First-principles data

Formula  Symmetry  Case  Functional  Theoretical band gap [eV]  measured
rhombohedral zirconium disulfide  R-3m  -1.5% isotropic strain within the (0001) plane  GW (G0W0@r2SCAN)  1.67  unstrained ZrS2 (P-3m1): band gap 1.7 eV
orthorhombic GaAl2PBi2  Imm2  same cell size and shape as GaAl2PSb2  HSE  0.48  -
tetragonal Y3LaO  P4/mmm  -  HSE  0.00  -
cubic HgRb2Te  Fm-3m  same cell size and shape as K2HgTe  LMBJ  2.76  -
rhombohedral YCuTe2  R3m  -  GW (G0W0@r2SCAN)  0.70  YCuTe2 (low-temperature trigonal, P-3m1): band gap 0.6 eV (ceramic)
triclinic K6B2As3P  P1  -  HSE  2.14  -
cubic Li2Ca  Fd-3m  same cell size and shape as CaAl2  LDA (VWN)  0.00  -
rhombohedral RhAlF6  R-3  -  GGA-PBEsol  1.80  -